Calculations on hcp Y with PET-OMAD-S (machine-learned potential) yield a volume per atom of 31.3 Å^3/atom. Measurements on it find a volume of 33.79 Å³/atom (diffraction).